RbVOBr4 in C2, neutral bromine interstitial (Br_i), calculated in a cell of 28 atoms
functional: HSE06+D3(BJ)
remark: doubtful
calculated widest gap near the Fermi level: 1.473 eV

cubic La2O3 in Ia-3, lanthanum-site lead (PbLa) (site 1 of 2), substituted fraction x = 1/16
functional: HSE06
remark: doubtful: it includes the strain energy of another functional's geometry
substitution energy: 7.51 eV

(010) HfZrCu3 surface in Cmcm, 12.6 Å slab
functional: LDA+SOC
calculated band gap: 0.00 eV

CdZn3Se4 in I-42m
functional: HSEsol
calculated band gap: 2.05 eV
expt.: CdZn3Se4 (alloy, F-43m): band gap 2.46 eV (film, 15 K, photoluminescence)

AgGaSeSO8 in Cm
functional: HSE06
remark: doubtful: the cell and its end members may not have kept one structure
energy of mixing from AgGaSe2O8 and AgGaS2O8 in the C2/m structure: 6.555 meV/atom

GeC in P-6m2, (11-20) surface, 8.0 Å film
functional: HISS
work function: 5.20 eV

In3GaAl4P8 in P3m1
functional: r2SCAN
lattice constant a: 3.972 Å
lattice constant c: 26.22 Å

(100) BaCuSF surface in P4/nmm, 16.1 Å slab
functional: N12-SX
calculated band gap: 2.44 eV
expt.: BaCuSF (P4/nmm): band gap 3.2 eV (298 K, bulk, undoped)

SrAuAg in Pnma, (110) surface, 7.9 Å film
functional: HISS
work function: 3.25 eV

NiTa2S6 in C2/m
functional: r²SCAN+D3(BJ)
volume: 18.9 Å³/atom

Fe5Ga in C2/m, (110) surface, 10.4 Å film
functional: HSE06
remark: doubtful: it includes the strain energy of another functional's geometry
surface energy: 2.02 J/m2

Na2ZnSiSe4 in I-4, (100) surface, 6.7 Å film
functional: PET-MAD-S 1.6 (machine-learned potential)
surface energy: 0.30 J/m2

Ni3B in P1, nickel-site cobalt (CoNi) (next to 3 B and 10 Ni), substituted fraction x = 1/24
functional: PBEsol
remark: doubtful: the cells may differ in a second way, such as a distortion that only some of them made, so their differences needn't come from the stated change
substitution energy: 0.26 eV

InNbO4 in P2/c
functional: LDA
remark: doubtful: it includes the strain energy of another functional's geometry
formation energy: -2.58 eV/atom

TiTaMoCo in F-43m
functional: PBEsol
formation energy: -0.24 eV/atom

(110) Mg3BN3 surface in P4/mmm, 4.4 Å slab
functional: SCAN+rVV10
calculated smallest direct gap: 1.687 eV

CsRbLiCdF6 in F-43m
functional: r2SCAN
volume: 15.6 Å³/atom

Ba4PoI4 in C2/m, Te substituting for I (5-fold site), 1 in 12
functional: mBEEF
density of states within about 0.4 eV of the Fermi level: 0.442 states/eV per atom

Pb3Sn2S2Te3 in Cm
functional: PET-OMAD-S (machine-learned potential)
volume: 29.3 Å³/atom

Ca2Ag3Ga4Al in P-4m2, neutral oxygen interstitial (O_i), relative to the pure elements, supercell of 30 atoms
functional: r²SCAN+rVV10
remark: doubtful: it includes the strain energy of another functional's geometry
formation energy: -3.36 eV

cubic Hf3N4 in I-43d, Mg substituting for Hf, 1 in 24
functional: r²SCAN+rVV10
calculated widest gap near the Fermi level: 1.502 eV
calculated gap between filled and empty levels: 0.000 eV
expt.: undoped Hf3N4 (cubic Th3P4 type, I-43d): band gap 1.8 eV (nearly direct; spectroscopy combined with theory, soft X-ray spectroscopy)

Ga3Al5As7Sb in Cm, gallium-site mercury (HgGa) (site 2 of 3), substituted fraction x = 1/6
functional: r²SCAN+D3(BJ)
substitution energy: 1.81 eV

Ni2ZnSn4 in C2/m
functional: LDA
density of states within about 0.4 eV of the Fermi level: 0.391 states/eV per atom

Mg4IrPtSi2 in P-6m2
functional: rMS-RPBEl
remark: doubtful: it includes the strain energy of another functional's geometry
formation energy: -0.58 eV/atom

TlGaSe2 in I4/mcm, (100) surface, 15.9 Å film
functional: MS1
electron affinity: 5.06 eV

(100) NbRhAs2 surface in Pnma, 8.5 Å slab
functional: r2SCAN
surface energy: 1.68 J/m2

Zn2Ga2Al3 in P-1, neutral vacancy on the aluminum sublattice (VAl) (next to 6 Al, 2 Ga and 4 Zn), relative to the pure elements, supercell of 28 atoms
functional: LDA
remark: doubtful: it includes the strain energy of another functional's geometry
formation energy: 0.34 eV

Co2Cu2Ni3 in P-1
functional: PBEsol
volume: 10.6 Å³/atom

I in C2, selenium at a substitutional site (SeI) (site 3 of 4), substituted fraction x = 1/24
functional: LDA
calculated widest gap near the Fermi level: 0.449 eV
calculated gap between filled and empty levels: 0.119 eV
expt.: undoped I (phase not stated): band gap 1.3 eV (approximate)

NbRu2Al in P4/mmm, (110) surface, 4.4 Å film
functional: LDA
density of states within about 0.2 eV of the Fermi level: 1.027 states/eV per atom

AgTeSe4 in P2/c, (110) surface, 7.9 Å film
functional: WC
remark: doubtful: it includes the strain energy of another functional's geometry
surface energy: 0.14 J/m2

EuFeO3 in Pnma
functional: r2SCAN
remark: not the ground state
density of states within about 0.4 eV of the Fermi level: 0.659 states/eV per atom
spin polarisation near the Fermi level: 45.98 %
largest spin moment on one atom: 6.159 μB